Within PBE+U, MnO3Rb3 (space group P21/c, No. 14) is found to have a net moment of 0.00 μB per atom.

CrMoN4W2 (space group P-3m1, No. 164) was studied in WC (remark: doubtful: it includes the strain energy of another functional's geometry), where its energy of formation equals -0.55 eV per atom.

Within r2SCAN+rVV10, MnP-type palladium monogermanide (remark: doubtful: the k-mesh, or the interpolation on it, may be too coarse) is found to have a density of states within about 0.2 eV of the Fermi level of 0.240 states/eV per atom.

Within DFT-PBE, Co9InZn2 (space group I4mm, No. 107) is found to have a largest spin moment on one atom of 1.690 μB.

Cd2Sb2Sr (space group P-3m1, No. 164) (constrained to the BaCd2Sb2 lattice) was studied in DFT-PBEsol (remark: doubtful), where its density of states within about 0.2 eV of the Fermi level equals 0.041 states/eV per atom.

AuF6O2 (space group P-1, No. 2) (uniaxial strain ε = -1% along [100]) was studied in r2SCAN+D3(BJ), where its volume equals 12.5 Å³ per atom. Experiment gives unstrained AuF6O2 (P-1) a volume of 13.06 Å³/atom (diffraction).

Sn7S2Se5 (space group R-3m) was studied in DFT-PBEsol, where its volume equals 26.3 Å³ per atom.

Within BLYP, MoSeTe (space group P63mc, No. 186) (remark: doubtful: it includes the strain energy of another functional's geometry) is found to have an energy relative to the C2/m order of 20.54 meV/atom.